DFT results

1. ZrHfO4 (zirconium hafnium oxide) [R-3m, no. 166]: PBE volume 11.0 Å³/atom
2. Mg3Zn2O5 (magnesium zinc oxide) [C2/m, no. 12], +3% [001] uniaxial strain: PBEsol volume 9.7 Å³/atom
3. Fe-Co-Au compound FeCo2Au4 [R-3m, no. 166]: PBE theoretical band gap Eg 0.00 eV
4. Rh-Sn compound RhSn [P63/mmc, no. 194]: PBEsol D(E) averaged from about 0.2 eV below to about 0.2 eV above EF 0.373 states/eV per atom, average Fermi velocity 7.716 10⁵ m/s, direction-averaged Drude plasma frequency 6.127 eV, ωp (basal plane) 6.904 eV, ωp ∥ c 4.157 eV, (ρλ)_avg over directions 11.42 10⁻¹⁶ Ω m²
5. Pt4GeSi3 [Pm, no. 6]: revPBE formation energy from the elements -0.58 eV atom⁻¹
6. tetragonal InTe [I4/mcm], +4.5% shear strain between [001] and [100]: PBE energy relative to the unstrained structure 2.449 meV/atom, shear component of the stress tensor 0.521 GPa
7. La3NbO7 (lanthanum niobium oxide) [Cmcm, no. 63], (001) plane strained biaxially by +2%: HSE06 theoretical band gap Eg 4.29 eV [experimental value: unstrained La3NbO7 (phase not stated): band gap = 3.9 eV (powder)]
8. W-Ta-Al compound WTaAl6 [C2/m, no. 12]: WC D(E) averaged from about 0.2 eV below to about 0.2 eV above EF 0.408 states/eV per atom
9. BiSbSTe2, sheet: r2SCAN (remark: doubtful) E_vac − E_CBM 4.33 eV
10. Nb2SnO6 (niobium tin oxide) [P-3m1, no. 164], cell parameters taken from Nb2TiO6: PBEsol (remark: doubtful) D(E) averaged from about 0.2 eV below to about 0.2 eV above EF 0.246 states/eV per atom
11. HfTe2 [P-3m1]: LDA lowest optical-branch frequency at the BZ center (negative for an imaginary mode) 105.9 cm-1
12. TiSrB4C4 [P4/m, no. 83], cell parameters taken from SrZrB4C4: PBEsol theoretical band gap Eg 0.00 eV
13. smithsonite (zinc carbonate), +1.5% [1-100] uniaxial strain: LDA volume 9.1 Å³/atom [experimental value: unstrained ZnCO3 (R-3c): volume = 9.39 Å³/atom (diffraction)]
14. SrHfP2 [R-3m], at 2 GPa: SevenNet-l3i5 (machine-learned potential) (remark: without LO-TO splitting) highest optical phonon frequency at Γ 309 cm-1
15. MoRuSi (molybdenum ruthenium silicide) [F-43m, no. 216]: MACE-MPA-0 (machine-learned potential) formation energy from the elements -0.20 eV atom⁻¹
16. CoNi4Si10 (cobalt nickel silicide) [R-3m, no. 166], (0001) plane strained biaxially by +1.2%: LDA cell parameter a 3.817 Å, cell parameter along the c axis 45.88 Å, calculated density 4.944 g/cm3, nearest-neighbor distance averaged over all atoms 2.297 Å, min. Ni–1NN distance 2.294 Å, longest Ni bond length in the first coordination shell 2.354 Å
17. CoNi3Si4 [Pm]: PBEsol volume 11.7 Å³/atom
18. MnCdSSe [Cm, no. 8]: r2SCAN net magnetization 0.00 μB per atom
19. Sn2S3Se, two-dimensional structure, +6% uniaxial strain along the shortest lattice vector, other dimensions fixed: r2SCAN ionization energy 6.95 eV
20. w-BN [P63mc], -0.8% biaxial strain in the (10-10) plane: r²SCAN+D3(BJ)-ATM lowest optical-branch frequency at the BZ center (negative for an imaginary mode) 488.9 cm-1, average electronic part of the relative permittivity 4.441 [experimental value: unstrained BN (zincblende, F-43m): electronic permittivity = 4.5]
21. ZnCdSSe [P3m1, no. 156], +3.6% [0001] uniaxial strain: LDA energy relative to the unstrained structure 8.905 meV/atom, longitudinal stress in uniaxial tension (+) or compression (−) 3.576 GPa
22. Ba2LaRuO6 (barium lanthanum ruthenium oxide) [P-1, no. 2]: r2SCAN formation energy from the elements -2.71 eV atom⁻¹
23. ScAl3O6 (scandium aluminum oxide) [Cm, no. 8]: WC (remark: doubtful) me* 1.07 m₀
24. Zr-V-Au compound Zr2V3Au3 [P63/mcm, no. 193]: PBE net magnetization 0.00 μB per atom